DFT results

GW (G0W0@PBE) run on LaYS3 [P3m1], +0.5% uniaxial strain along [11-20] finished: theoretical band gap = 3.08 eV; vs expt.: unstrained LaYS3 (P21/m): band gap 2.0 eV (at an unstated temperature)
HSE06 run on ZrNBr, sheet finished: theoretical band gap = 2.89 eV
PBE run on rhombohedral ordered Mg₀.₅Zn₀.₅O [#166], biaxial ε_∥ = -1.5%, (0001) plane finished: theoretical band gap = 3.00 eV; vs expt.: Mg0.5Zn0.5O (alloy): band gap 4.5 eV (film, metastable solid solution)
r2SCAN run on vacancy-ordered double perovskite potassium hexachlorotitanate, under uniaxial strain of -0.8% in the [110] direction finished: theoretical band gap = 2.37 eV
PBEsol run on tetragonal Hf1 Pt1 Ta1 Zn1 [#99] finished: theoretical band gap = 0.00 eV
PBEsol run on tetragonal Fe1 Ge2 La1 Mn1 [#119], under uniaxial strain of +4.5% in the [110] direction, other dimensions fixed finished: theoretical band gap = 0.00 eV
rVV10 run on rhombohedral Mn1 Ni1 [#166] (remark: not the ground state; doubtful) finished: theoretical band gap = 0.00 eV; vs expt.: Mn1 Ni1 (L1_0, P4/mmm): band gap 0 eV (a metal, no gap)
r2SCAN run on monoclinic Cd3 Hg1 Se6 Zn2 [#8], with the lattice vectors of Cd₃HgZn₂S₆ finished: theoretical band gap = 1.04 eV
PBE0@PBE run on cadmium telluride (CdTe) finished: theoretical band gap = 1.88 eV; vs expt.: band gap 1.49 eV (300 K)
HSE06@PBE run on beta-zirconium molybdate finished: theoretical band gap = 4.61 eV
PBEsol run on tetragonal barium titanate, at 2 gigapascals finished: theoretical band gap = 1.84 eV; vs expt.: BaTiO3 (P4mm): band gap 3.2 eV (undoped)
PBE run on monoclinic sodium hydroxide, biaxial ε_∥ = +2%, (001) plane finished: theoretical band gap = 2.82 eV
PBE run on trigonal Cr1 Mo1 N3 V1 [#156], at 4.5 gigapascals (remark: doubtful) finished: theoretical band gap = 0.00 eV
r2SCAN run on rock-salt tin telluride, at 1 gigapascals (remark: doubtful: the gap is so narrow that the bands may be crossed or inverted) finished: theoretical band gap = 0.04 eV; vs expt.: SnTe (NaCl type, Fm-3m) at ambient pressure: band gap 0.18 eV (300 K)
HSE06@PBE run on ordered In₂S₀.₅SeTe₁.₅, 2D sheet finished: theoretical band gap = 0.89 eV
PBEsol run on rhombohedral Cu3 Rh3 Sn2 [#166] finished: theoretical band gap = 0.00 eV
LDA run on orthorhombic Al3 As1 Ga3 P5 [#25], under uniaxial strain of -1% in the [100] direction finished: theoretical band gap = 1.17 eV
revPBE run on Cl2 Ni1 O2 Sn1, 2D sheet, uniaxial strain ε_xx = +0.75%, x ∥ shortest lattice vector finished: theoretical band gap = 0.00 eV
TPSS run on trigonal Co1 Pd1 Pt1 [#156] finished: theoretical band gap = 0.00 eV
rev-vdW-DF2 run on rhombohedral ordered PbSe₀.₂₅Te₀.₇₅ [#166], under uniaxial strain of +3% in the [11-20] direction, other dimensions fixed finished: theoretical band gap = 0.68 eV
mBJ run on 51R-silicon carbide, biaxial ε_∥ = +1.5%, (0001) plane finished: theoretical band gap = 2.88 eV; vs expt.: unstrained SiC (phase not stated): band gap 2.86 eV (indirect)
LDA run on rhombohedral ordered Ga₀.₄Al₀.₆P₀.₄As₀.₆ [#160] finished: theoretical band gap = 1.09 eV
GW (G0W0@PBEsol) run on rhombohedral ordered W₀.₅Mo₀.₅SSe [#160] finished: theoretical band gap = 1.06 eV; vs expt.: W0.5Mo0.5SSe (alloy, P63/mmc): optical gap 1.74 eV (nanostructure, UV-Vis absorbance)
B3LYP run on rhombohedral Ge1 Pb1 S1 Se1 [#160] finished: theoretical band gap = 1.00 eV
PBEsol run on tetragonal Fe1 O6 Sr2 Ta1 [#123], sheared by +4.5% between the [100] and [001] axes finished: theoretical band gap = 0.00 eV; vs expt.: Fe1 O6 Sr2 Ta1 (alloy, Pnma): band gap 2.08 eV (nanostructure, diffuse reflectance)
r2SCAN run on cubic Ni1 P1 Sc1 [#216] finished: theoretical band gap = 0.67 eV
PBEsol run on orthorhombic In1 Nb1 V2 [#40], +1.5% (001) biaxial strain, out-of-plane dimension fixed finished: theoretical band gap = 0.00 eV
WC run on trigonal Pb3 Se4 Zn1 [#156] finished: theoretical band gap = 0.75 eV
PBEsol run on monoclinic ordered W₀.₅Mo₀.₅O₃ [#11] finished: theoretical band gap = 0.15 eV
GW (G0W0@PBE) run on zinc-blende germanium carbide, +2% (001) biaxial strain, out-of-plane dimension fixed finished: theoretical band gap = 2.06 eV
PBE run on rhombohedral Co3 Sn2 [#166], +4.5% (0001) biaxial strain, out-of-plane dimension fixed finished: theoretical band gap = 0.00 eV
LDA run on orthorhombic Ag5 Pd1 Sn2 [#25] finished: theoretical band gap = 0.00 eV